| Crystal | Symmetry | System | Theory | Remark | Result | lab value |
|---|---|---|---|---|---|---|
| MnNi4Zn3O8 | C2/m | - | PBE+U | - | volume 10 Å³ per atom | - |
| W2S3Se | Pmn21 | - | HSE06@PBE | - | theoretical band gap 1.4 eV | - |
| trigonal ScCu$_{2}$GaO$_{4}$ | P$\bar{3}$m1 | at 6 GPa | DFT-r2SCAN | - | volume 11 Å³ per atom | - |
| tetragonal CaCu$_{2}$Si$_{2}$ | I4/mmm | at 8 GPa | DFT (LDA) | - | lowest optical phonon at the zone centre (negative if imaginary) 119.6 cm⁻¹ | - |
| Ni6MgAlC2 | P4/mmm | at 5 GPa | DFT-PBE | - | lattice constant a 3.759 Å; lattice constant c 7.545 Å; density 6.658 g/cm³; mean distance to the nearest neighbour 2.025 Å; shortest distance from Al to its first shell of neighbours 2.565 Å; longest distance from Al to its first shell of neighbours 2.658 Å | - |
| ZnGeN2 | Pmc21 | - | DFT-PBEsol | - | volume 11 Å³ per atom | ZnGeN2 (Pna21): volume = 11.40 Å³/atom (diffraction) |
| CaBaTi2O6 | Pmm2 | - | optB88-vdW | doubtful: it includes the strain energy of another functional's geometry | energy of formation -3.4 eV per atom | - |
| monoclinic ordered Al$_{0.25}$In$_{0.75}$P | Cm | - | DFT (LDA) | - | hole mass (harmonic mean over directions) 0.243 m_e | - |
| Hf2ZrTiO8 | Pmm2 | at 3 GPa | DFT-PBEsol | - | hole mass (harmonic mean over directions) 1.596 m_e | - |
| monoclinic Pb$_{2}$ZrSnO$_{6}$ | Cm | biaxially strained by +1.2% in the (001) plane | DFT-PBEsol | - | longest distance from O to its first shell of neighbours 2.223 Å; strain normal to the (001) plane -1.007 % | - |
| rhombohedral VAlO$_{3}$ | R32 | uniaxial strain ε = +3% along [11$\bar{2}$0] | DFT-PBEsol | - | theoretical band gap 0.0 eV | - |
| monoclinic Cd$_{3}$SeTe$_{2}$ | Cm | uniaxial strain ε = -1% along [001] | DFT-PBE | - | theoretical smallest direct gap 0.653 eV | - |